Calculated properties

C$_{15}$H$_{7}$Cl$_{2}$N$_{4}$O$_{2}$ [P2$_{1}$/c] by rev-vdW-DF2 → hole mass (harmonic mean over directions) 1.220 m_e
InCu5Sn2 [Pmm2] by SevenNet-l3i5 (machine-learned potential) → formation energy 0.05 eV/atom
MnPt$_{9}$Au$_{2}$ [P4/mmm] by revTPSS → net magnetic moment 0.39 μB/atom
fluorite-type PtAl2 [Fm-3m], +1% uniaxial strain along [111] by r²SCAN → density of states within about 0.2 eV of the Fermi level 0.378 states/eV per atom, mean Fermi velocity 10.35 10⁵ m/s, energy relative to the unstrained cell 0.879 meV/atom, uniaxial stress, positive in tension 1.490 GPa
monoclinic VNiCl4I2 [C2/m, #12] by rVV10 (remark: without LO-TO splitting) → highest zone-center phonon frequency 320 cm-1
BeCdHgSe$_{3}$ [P3m1], (0001) in-plane biaxial strain of +1%, no out-of-plane cell relaxation by HSE06 → mean distance to the nearest neighbour 2.456 Å, shortest distance from Se to its first shell of neighbours 2.189 Å, longest distance from Se to its first shell of neighbours 2.649 Å
SrMnGe [P4/nmm] by PBEsol → lattice constant a 3.975 Å, lattice constant c 9.015 Å, density 5.016 g/cm³, mean distance to the nearest neighbour 2.664 Å; vs experimental value: a = 4.4, c = 7.52 Å (diffraction)
LaNi7O12 [Im-3], at 3 GPa by HSE06 → largest spin moment on one atom 1.125 μB
VCrNi$_{12}$In$_{2}$ [I4/mmm] by PET-OMat-S (machine-learned potential) → volume 12.0 Å³/atom
SrFeSn$_{2}$Ge [I4mm] by PBEsol → elastic constant C13 49.45 GPa, elastic constant C33 107.9 GPa, elastic constant C44 23.67 GPa, largest spin moment on one atom 0.735 μB, Poisson's ratio (Hill average) 0.324, longitudinal speed of sound in a polycrystal 3.828 km/s
Pb2Hg6Se4Te3S [Fmm2] by PBEsol (remark: doubtful: the gap is so narrow that the bands may be inverted) → hole mass (harmonic mean over directions) 0.243 m_e
W$_{4}$ReMo$_{3}$Sn$_{4}$ [Amm2], biaxially strained by +0.75% in the (100) plane by HSE06 → density of states within about 0.4 eV of the Fermi level 0.317 states/eV per atom, energy relative to the unstrained cell 2.333 meV/atom, mean in-plane stress, positive in tension 2.638 GPa
BaMgSbH [P4/nmm] by SevenNet-0 (machine-learned potential) → formation energy -0.75 eV/atom
ordered In$_{0.25}$Ga$_{0.75}$S [R3m] by r²SCAN → calculated band gap 1.76 eV
NbW4Mo5 [P4/mmm], -1% uniaxial strain along [001] by r²SCAN → lattice constant a 3.180 Å, lattice constant c 15.72 Å, density 13.66 g/cm³, mean distance to the nearest neighbour 2.736 Å, shortest distance from W to its first shell of neighbours 2.728 Å, longest distance from W to its first shell of neighbours 2.746 Å
LaGa [Pm$\bar{3}$m] by PBEsol → density of states within about 0.2 eV of the Fermi level 0.657 states/eV per atom, mean Fermi velocity 3.480 10⁵ m/s
NiAs-type scandium monotelluride by HSE06 → density of states within about 0.2 eV of the Fermi level 0.473 states/eV per atom
Ta$_{2}$W$_{5}$ [R$\bar{3}$m] by WC → density of states within about 0.2 eV of the Fermi level 0.379 states/eV per atom
BaNiPdP$_{4}$ [I$\bar{4}$m2], -0.5% axial strain in the [100] direction by r2SCAN+rVV10 → density of states within about 0.2 eV of the Fermi level 0.348 states/eV per atom, energy relative to the unstrained cell -0.098 meV/atom, uniaxial stress, positive in tension 0.125 GPa
Hf$_{4}$CrN$_{5}$ [R$\bar{3}$m] by BEEF-vdW → net magnetic moment 0.20 μB/atom
AlO3Ti [R-3, rhombohedral], +1.5% biaxial strain in the (0001) plane by PBEsol → density of states within about 0.2 eV of the Fermi level 0.407 states/eV per atom, spin polarisation near the Fermi level 98.91 %, largest spin moment on one atom 0.831 μB, energy relative to the unstrained cell 5.371 meV/atom, mean in-plane stress, positive in tension 6.176 GPa
AgInS [Ima2] by vdW-DF-cx → volume 25.4 Å³/atom
Ru$_{4}$CoPtAl$_{6}$ [P4/mmm], biaxially strained by -1% in the (001) plane by r²SCAN → density of states within about 0.4 eV of the Fermi level 0.538 states/eV per atom, energy relative to the unstrained cell 3.144 meV/atom, mean in-plane stress, positive in tension -3.852 GPa
Ba$_{2}$CoAgN [P4/mmm] by MACE-MPA-0 (machine-learned potential) (remark: without LO-TO splitting) → highest zone-center phonon frequency 617 cm-1
TiCu3Al8 [C222] by revTPSS → density of states within about 0.4 eV of the Fermi level 0.405 states/eV per atom
ordered Cd$_{0.2}$Mg$_{0.8}$S$_{0.4}$Se$_{0.6}$ [I$\bar{4}$m2] by PET-OMat-S (machine-learned potential) → elastic constant C44 23.95 GPa, Poisson's ratio (Hill average) 0.343, longitudinal speed of sound in a polycrystal 4.642 km/s, transverse speed of sound in a polycrystal 2.268 km/s, elastic Debye temperature 256.4 K
Au$_{3}$In$_{4}$Sn [P4mm] by optB88-vdW → formation energy -0.06 eV/atom
Mn$_{2}$CoAl [F$\bar{4}$3m], biaxially strained by -1.5% in the (110) plane by r²SCAN → net magnetic moment 2.00 μB/atom; vs experimental value: unstrained Mn2CoAl (F-43m): saturation moment per atom 0.5 μB (polycrystal, 5 K, SQUID magnetometry)
Ta$_{5}$Ag$_{3}$ [C2/m], biaxially strained by +1.6% in the (010) plane by MACE-MPA-0 (machine-learned potential) → volume 18.0 Å³/atom
Gd3O [P6322] by HSE06 → calculated band gap 0.00 eV
molybdenum diphosphide (MoP$_{2}$) [Cmc2$_{1}$], pressurized to 12 GPa by PET-OMat-S (machine-learned potential) → volume 13.9 Å³/atom
Ni3Ti-type ZrPd$_{3}$ by optPBE-vdW → volume 16.5 Å³/atom; vs experimental value: volume 15.74 Å³/atom (diffraction)